Computed values

According to r2SCAN+rVV10, Ti6SnTe in Pm-3 has a compression modulus of 117 GPa. According to r2SCAN, Mg2IrAg in P63/mmc has a compression modulus of 80 GPa. According to r2SCAN, β-LiAl has a compression modulus of 50 GPa. According to r2SCAN, Sr5Ru2O9 in I4/mmm has a compression modulus of 137 GPa. According to r2SCAN, HfNb2C2 in Immm has a compression modulus of 214 GPa. According to r2SCAN+rVV10, Y2Se3 in R-3c has a compression modulus of 66 GPa. According to r2SCAN+U, ZnNi(BO3)2 in R-3 has a compression modulus of 180 GPa. According to r2SCAN+U, K4NaGaV4O14 in P-4 has a compression modulus of 35 GPa. According to r2SCAN+U, MnFe3O4 in P-1 has a compression modulus of 165 GPa. According to r2SCAN, K3LiGeO4 in Pbca has a compression modulus of 49 GPa. At the r2SCAN level, Cu4Ga3 in R3m shows a compression modulus of 118 GPa. According to r2SCAN, PON in Pca21 has a compression modulus of 34 GPa. As measured, PON (alloy, I-42d) has a bulk modulus of 71 GPa (X-ray diffraction in a diamond anvil cell to 48 GPa). According to r2SCAN, PbWO4 in I41/amd has a compression modulus of 71 GPa. Measurements on PbWO4 (I41/a) find a bulk modulus of 66 GPa (powder, equation of state fitted to measured pressure-volume data). At the r2SCAN+rVV10 level, Al3Si10P3 in Pmm2 shows a compression modulus of 95 GPa. According to r2SCAN+rVV10, Sm2Hg2W3O12(SO4) in P1 has a compression modulus of 59 GPa. According to r2SCAN, CoNi2Ga2Ge in P212121 has a compression modulus of 157 GPa. According to r2SCAN+U+rVV10, MoOF2 in Cmcm has a compression modulus of 78 GPa. At the r2SCAN+U level, NiPdO3 in C2/m shows a compression modulus of 119 GPa. According to r2SCAN, MgHfTeO6 in P42nm has a compression modulus of 178 GPa. According to r2SCAN, CaWN2 in P63/mmc has a compression modulus of 250 GPa. According to r2SCAN, CuAg2Ge2Si3P6 in I-42m has a compression modulus of 82 GPa. According to r2SCAN+rVV10, Na3Li2SrNbNiAs4 in P1 has a compression modulus of 46 GPa. According to r2SCAN, Gd2Mn2Ni5Cu3 in R3m has a compression modulus of 131 GPa. According to r2SCAN+rVV10, Rb2Li2Mg3H5F5 in Immm has a compression modulus of 52 GPa.